compound, symmetry, case, measured, theory, remark, volume [Å³ per atom]
α-sodium cobalt oxide, -, -, -, GGA-PBEsol, -, 9
rock-salt KCl, Fm-3m, -, "volume = 31.08 Å³/atom (298 K, diffraction)", GGA-PBEsol, -, 30
trigonal Mg3Sb2 (magnesium antimonide), P-3m1, -3% biaxial strain in the (0001) plane, unstrained Mg3Sb2 (P-3m1): volume = 26.18 Å³/atom (diffraction), LAK, -, 26
rhombohedral GeS (germanium monosulfide), R3m, -, GeS (Pnma): volume = 20.54 Å³/atom (diffraction), r²SCAN, doubtful: it relaxed to a cell whose proportions differ from the given one's by over 8%, 21
cubic ZnO (zinc oxide), F-43m, at 12 GPa, "ZnO (P63mc) at ambient pressure: volume = 11.90 Å³/atom (293 K, diffraction)", CHGNet 0.3.0 (machine-learned potential), -, 11
wurtzite ZnS, P63mc, +1.5% biaxial strain in the (0001) plane, unstrained ZnS (P63mc): volume = 19.81 Å³/atom (diffraction), LDA, -, 19
trigonal CuScS2, P3m1, -, volume = 18.40 Å³/atom (diffraction), revPBE, -, 19
α-tin, -, -, volume = 34.19 Å³/atom (diffraction), LDA, -, 34
tetragonal Cu2LaSi2, I4/mmm, -, -, PET-MAD-S 1.6 (machine-learned potential), -, 17
rhombohedral ZnGeN2 (zinc germanium nitride), R-3m, -1% biaxial strain in the (0001) plane, unstrained ZnGeN2 (Pna21): volume = 11.40 Å³/atom (diffraction), PBE+U, -, 10
tetragonal NaZnSb (sodium zinc antimonide), P4/nmm, -, volume = 24.61 Å³/atom (diffraction), optB86b-vdW, -, 24
hexagonal vanadium diboride, -, -, "volume = 7.93 Å³/atom (295 K, diffraction)", GGA-PBEsol, -, 8
rock-salt BaTe, Fm-3m, -, volume = 42.62 Å³/atom (diffraction), GGA-PBEsol, -, 42
Cs2AgBiCl6 double perovskite, Fm-3m, -, "volume = 31.43 Å³/atom (293 K, diffraction)", GGA-PBEsol, -, 30
c-boron arsenide, -, -1.2% biaxial strain in the (110) plane, unstrained BAs (F-43m): volume = 13.63 Å³/atom (diffraction), AM05, -, 13
D022 niobium trialuminide, -, -, -, PET-OMAD-S (machine-learned potential), -, 16